Calculated properties

Formula; Symmetry; lab value; Functional; Remark; Result
cubic Ti6Al2N; Fm-3m, no. 225; -; DFT-PBEsol; -; Poisson's ratio (Hill average) 0.390
cubic HfZr3O; Pm-3m, no. 221; -; DFT-r2SCAN; -; "Poisson's ratio (Hill average) 0.266; longitudinal speed of sound in a polycrystal 5.343 km/s; transverse speed of sound in a polycrystal 3.017 km/s; elastic Debye temperature 376.9 K"
zinc-blende GaP; F-43m, no. 216; Poisson's ratio 0.31 (single crystal), Knoop hardness 8.34 GPa, longitudinal speed of sound 6.3 km/s, transverse speed of sound 3.75 km/s, Debye temperature 436 K (calorimetric, low-temperature limit); DFT-r2SCAN; -; "Poisson's ratio (Hill average) 0.230; Vickers hardness (empirical estimate) 8.797 GPa; longitudinal speed of sound in a polycrystal 6.340 km/s; transverse speed of sound in a polycrystal 3.753 km/s; elastic Debye temperature 454.4 K"
cubic Nb3AlC; Pm-3m, no. 221; -; N12; -; "Poisson's ratio (Hill average) 0.395; longitudinal speed of sound in a polycrystal 5.812 km/s; transverse speed of sound in a polycrystal 2.426 km/s; elastic Debye temperature 328.4 K"
cubic Cd6TiO8; Fm-3m, no. 225; -; LDA+U; -; "Poisson's ratio (Hill average) 0.352; longitudinal speed of sound in a polycrystal 5.367 km/s; transverse speed of sound in a polycrystal 2.565 km/s; elastic Debye temperature 366.4 K"
cubic ScNbRh4; F-43m, no. 216; -; DFT-HSE06; -; "Poisson's ratio (Hill average) 0.316; longitudinal speed of sound in a polycrystal 6.019 km/s; transverse speed of sound in a polycrystal 3.121 km/s; elastic Debye temperature 416.2 K"
tetragonal SrAgSCl; P4/nmm, no. 129; -; DFT-PBEsol; doubtful: two programs disagree under PBEsol; "Poisson's ratio (Hill average) 0.329; longitudinal speed of sound in a polycrystal 3.840 km/s; transverse speed of sound in a polycrystal 1.940 km/s; elastic Debye temperature 231.2 K"
orthorhombic Sr2LiSi; Amm2, no. 38; -; DFT-PBEsol; -; "Poisson's ratio (Hill average) 0.275; longitudinal speed of sound in a polycrystal 3.928 km/s; transverse speed of sound in a polycrystal 2.188 km/s; elastic Debye temperature 232.5 K"
orthorhombic VW3; Immm, no. 71; -; DFT-PBEsol; -; "Poisson's ratio (Hill average) 0.305; longitudinal speed of sound in a polycrystal 5.295 km/s; transverse speed of sound in a polycrystal 2.805 km/s; elastic Debye temperature 378.5 K"
cubic ZrZnCu4; F-43m, no. 216; -; DFT-HSE06; -; "Poisson's ratio (Hill average) 0.297; longitudinal speed of sound in a polycrystal 5.072 km/s; transverse speed of sound in a polycrystal 2.727 km/s; elastic Debye temperature 376.8 K"
rock-salt TiN; -; Poisson's ratio 0.25, longitudinal speed of sound 9.4 km/s (Brillouin scattering), transverse speed of sound 5.72 km/s (Brillouin scattering), Debye temperature 636 K (rock-salt (B1)); PET-OMAD-S (machine-learned potential); -; "Poisson's ratio (Hill average) 0.254; longitudinal speed of sound in a polycrystal 9.546 km/s; transverse speed of sound in a polycrystal 5.481 km/s; elastic Debye temperature 862.5 K"
BaSrRhNiO6; F-43m; -; DFT-r2SCAN; -; "Poisson's ratio (Hill average) 0.289; longitudinal speed of sound in a polycrystal 6.181 km/s; transverse speed of sound in a polycrystal 3.368 km/s; elastic Debye temperature 483.9 K"
cubic LiBC4As4; P-43m, no. 215; -; B3LYP; -; "Poisson's ratio (Hill average) 0.415; longitudinal speed of sound in a polycrystal 2.566 km/s; transverse speed of sound in a polycrystal 0.980 km/s; elastic Debye temperature 104.3 K"
cubic Hf4CB3; Pm-3m, no. 221; -; DFT-HSE06; -; "Poisson's ratio (Hill average) 0.237; longitudinal speed of sound in a polycrystal 5.520 km/s; transverse speed of sound in a polycrystal 3.239 km/s; elastic Debye temperature 447.5 K"
rhombohedral Cs2Na2HgAs2; R-3m, no. 166; -; DFT-PBEsol; doubtful: two programs disagree under PBEsol; "Poisson's ratio (Hill average) 0.364; transverse speed of sound in a polycrystal 1.022 km/s; elastic Debye temperature 102.7 K"
ZrCuIn; F-43m; -; DFT-HSE06; -; "Poisson's ratio (Hill average) 0.260; longitudinal speed of sound in a polycrystal 4.997 km/s; transverse speed of sound in a polycrystal 2.845 km/s; elastic Debye temperature 347.3 K"
cubic Sr3InO; Pm-3m, no. 221; -; DFT-PBEsol; -; Poisson's ratio (Hill average) 0.314
trigonal Sn2GeSe3; P3m1, no. 156; -; SOGGA11; doubtful; "Poisson's ratio (Hill average) 0.298; longitudinal speed of sound in a polycrystal 4.289 km/s; transverse speed of sound in a polycrystal 2.302 km/s; elastic Debye temperature 265.3 K"
tetragonal AlSbO4; I-4, no. 82; -; DFT-r2SCAN; doubtful: two programs disagree under PBEsol; Poisson's ratio (Hill average) 0.218
orthorhombic HfTiSi; Ima2, no. 46; -; DFT-PBEsol; -; "Poisson's ratio (Hill average) 0.218; longitudinal speed of sound in a polycrystal 5.797 km/s; transverse speed of sound in a polycrystal 3.481 km/s; elastic Debye temperature 448.4 K"
cubic V6NiPt; Pm-3, no. 200; -; DFT-HSE06; -; "Poisson's ratio (Hill average) 0.291; longitudinal speed of sound in a polycrystal 6.586 km/s; transverse speed of sound in a polycrystal 3.576 km/s; elastic Debye temperature 506.2 K"
orthorhombic Zr2AuGa; Pmmm, no. 47; -; DFT-PBEsol; -; "Poisson's ratio (Hill average) 0.352; longitudinal speed of sound in a polycrystal 4.337 km/s; transverse speed of sound in a polycrystal 2.071 km/s; elastic Debye temperature 261.9 K"
zinc-blende InBi; -; InBi (P4/nmm): Debye temperature 120 K (single crystal, calorimetric, adiabatic heat-pulse calorimetry); PET-OMAD-S (machine-learned potential); -; "Poisson's ratio (Hill average) 0.318; longitudinal speed of sound in a polycrystal 2.774 km/s; transverse speed of sound in a polycrystal 1.434 km/s; elastic Debye temperature 142.3 K"
rock-salt ScN; Fm-3m; Debye temperature 721 K; DFT (LDA); -; "Poisson's ratio (Hill average) 0.194; longitudinal speed of sound in a polycrystal 10.15 km/s; transverse speed of sound in a polycrystal 6.256 km/s; elastic Debye temperature 928.0 K"
tetragonal Sr2PtAgN; P4/mmm, no. 123; -; DFT-PBEsol; -; "Poisson's ratio (Hill average) 0.281; longitudinal speed of sound in a polycrystal 3.998 km/s; transverse speed of sound in a polycrystal 2.205 km/s; elastic Debye temperature 261.5 K"
cubic SrY2Se4; Fd-3m, no. 227; -; DFT-PBEsol; -; Poisson's ratio (Hill average) 0.438
TaRhPt; Imm2; -; DFT-PBEsol; -; "Poisson's ratio (Hill average) 0.331; longitudinal speed of sound in a polycrystal 4.870 km/s; transverse speed of sound in a polycrystal 2.449 km/s; elastic Debye temperature 330.2 K"
cubic MoNi2; Fd-3m, no. 227; -; HSEsol; -; "Poisson's ratio (Hill average) 0.269; longitudinal speed of sound in a polycrystal 6.976 km/s; transverse speed of sound in a polycrystal 3.924 km/s; elastic Debye temperature 575.0 K"
zinc-blende GaN; F-43m, no. 216; "Knoop hardness 1830 kgf/mm² (zincblende); GaN (P63mc): Poisson's ratio 0.183 (298 K), longitudinal speed of sound 7.8 km/s (from the single-crystal elastic constants), transverse speed of sound 4.444 km/s (single crystal, average of measured single-crystal elastic constants), Debye temperature 592 K (calorimetric, T→0 limit from published cryogenic heat capacities)"; DFT-r2SCAN; -; "Poisson's ratio (Hill average) 0.259; Vickers hardness (empirical estimate) 16.88 GPa; longitudinal speed of sound in a polycrystal 7.524 km/s; transverse speed of sound in a polycrystal 4.288 km/s; elastic Debye temperature 629.8 K"
MgSnO3; Pm-3m; -; DFT-PBEsol; -; "Poisson's ratio (Hill average) 0.307; longitudinal speed of sound in a polycrystal 7.278 km/s; transverse speed of sound in a polycrystal 3.837 km/s; elastic Debye temperature 547.6 K"
orthorhombic Sr2AgAl; Amm2, no. 38; -; DFT-PBEsol; -; "Poisson's ratio (Hill average) 0.361; longitudinal speed of sound in a polycrystal 3.169 km/s; transverse speed of sound in a polycrystal 1.478 km/s; elastic Debye temperature 156.9 K"
inverse perovskite Ti3InC; -; -; PET-OMAD-S (machine-learned potential); -; "Poisson's ratio (Hill average) 0.272; longitudinal speed of sound in a polycrystal 6.447 km/s; transverse speed of sound in a polycrystal 3.610 km/s; elastic Debye temperature 487.2 K"